With G₀W₀@r2SCAN, we obtain for Cd3TeS2 [Cc] (start: r²SCAN) a lowest direct Eg^QP (G0W0 from r2SCAN) of 1.91 eV and a ΔEg (direct minus fundamental, G0W0 from r²SCAN) of 0.00 eV.

With G₀W₀@r2SCAN, we obtain for wolframite-type ScTaO4 (start: r²SCAN) a lowest direct Eg^QP (G0W0 from r2SCAN) of 6.37 eV and a ΔEg (direct minus fundamental, G0W0 from r²SCAN) of 0.00 eV.

Calculations on orthorhombic Na2GeO3 [Cmc21] (start: r²SCAN) with G₀W₀@r2SCAN yield a lowest direct Eg^QP (G0W0 from r2SCAN) of 6.58 eV and a ΔEg (direct minus fundamental, G0W0 from r²SCAN) of 0.25 eV.

With G₀W₀@r2SCAN, we obtain for orthorhombic Y2TiO5 [Pnma] (start: r²SCAN) a lowest direct Eg^QP (G0W0 from r2SCAN) of 5.96 eV and a ΔEg (direct minus fundamental, G0W0 from r²SCAN) of 0.18 eV.

In experiments on Ca3GeO (Imma), the optical gap is 0.8 eV (from a Tauc plot for a direct gap, at room temperature, by diffuse reflectance, on a pressed powder). With G₀W₀@r2SCAN, we obtain for orthorhombic antiperovskite Ca3GeO [Pnma] (start: r²SCAN) a lowest direct Eg^QP (G0W0 from r2SCAN) of 0.97 eV and a ΔEg (direct minus fundamental, G0W0 from r²SCAN) of 0.00 eV.

With G₀W₀@r2SCAN, we obtain for monoclinic Rb2Ca2O3 [P21/c] (start: r²SCAN) a lowest direct Eg^QP (G0W0 from r2SCAN) of 4.70 eV and a ΔEg (direct minus fundamental, G0W0 from r²SCAN) of 0.05 eV.

Calculations on orthorhombic In4As3P [Pmm2] (start: r²SCAN) with G₀W₀@r2SCAN yield a lowest direct Eg^QP (G0W0 from r2SCAN) of 0.57 eV and a ΔEg (direct minus fundamental, G0W0 from r²SCAN) of 0.00 eV.

Calculations on trigonal Bi4SnTe7 [P-3m1] (start: r²SCAN) with G₀W₀@r2SCAN yield a lowest direct Eg^QP (G0W0 from r2SCAN) of 0.64 eV and a ΔEg (direct minus fundamental, G0W0 from r²SCAN) of 0.00 eV.